Cd2SnGeP4 [I-4] by optB88-vdW -> calculated bandgap 0.61 eV
Mg2RuH6 [Fm-3m] by optB88-vdW -> calculated bandgap 3.13 eV
In2GaAlP4 [P-4m2] by r2SCAN meta-GGA -> calculated bandgap 1.74 eV [lab value: Al0.25Ga0.25In0.5P (alloy, F-43m): band gap = 2.25 eV (disordered alloy, at direct-indirect crossover composition)]
SrCdF4 [I4_1/a], fixed SrZnF4 cell by HISS -> calculated bandgap 7.69 eV
MgNi [P4/mmm] by MS2 -> calculated bandgap 0.00 eV
monoclinic MgWO4, +2% (001) biaxial strain, out-of-plane dimension fixed by r²SCANh -> calculated bandgap 4.68 eV [lab value: unstrained MgWO4 (wolframite, monoclinic, P2/c): band gap = 4.06 eV]
CaCdHgF6 [Imm2] by r²SCAN+D4 -> calculated bandgap 3.19 eV
Ti3N4 [Pnma] by HSE06 hybrid DFT -> calculated bandgap 0.97 eV [lab value: Ti3N4 (phase not stated): optical gap = 0.93 eV]
YSc3O8 [Cm], +1.6% (010) biaxial strain, out-of-plane dimension fixed by OFR2 -> calculated bandgap 3.45 eV
BaLuO6I [P312], biaxially strained by +3% in the (0001) plane by TASK -> calculated bandgap 3.65 eV
YTiB4 [Immm] by HISS -> calculated bandgap 0.00 eV
InAlSb2 [P-4m2], biaxially strained by -1.6% in the (001) plane by DD-RSH-CAM -> calculated bandgap 1.14 eV
Sr4ZnAu [P4/mmm] by HISS -> calculated bandgap 0.00 eV
NiPd4Bi [C2/m] by r2SCAN meta-GGA -> calculated bandgap 0.00 eV
β-CdAg2I4 [I-42m] by DFT-LDA -> calculated bandgap 1.59 eV
AlAs [Pa-3], fixed GaAs cell by M06-SX -> calculated bandgap 1.17 eV [lab value: unstrained AlAs (cubic, F-43m): band gap = 2.16 eV (indirect)]
Ti4ZnInN2 [P-6m2] by AM05 -> calculated bandgap 0.00 eV
Cs3NaS [Pm-3m], fixed Cs3NaSe cell by SOGGA -> calculated bandgap 0.29 eV
NaZn2AlTe4 [I-42m] by HSE06 hybrid DFT -> calculated bandgap 2.10 eV
Na3TeF [Pm-3m], biaxially strained by -1.6% in the (001) plane by r²SCAN+D3(BJ) -> calculated bandgap 3.22 eV
ScCo4Zn [F-43m] by HSE06 hybrid DFT -> calculated bandgap 0.00 eV
AlN by HSE06 hybrid DFT -> calculated bandgap 5.61 eV [lab value: band gap = 6.0 eV (direct)]
Mo3S2Te4 [P3m1] by HSE12 -> calculated bandgap 0.00 eV
PbSiGe4 [Cc] by AM05 -> calculated bandgap 0.00 eV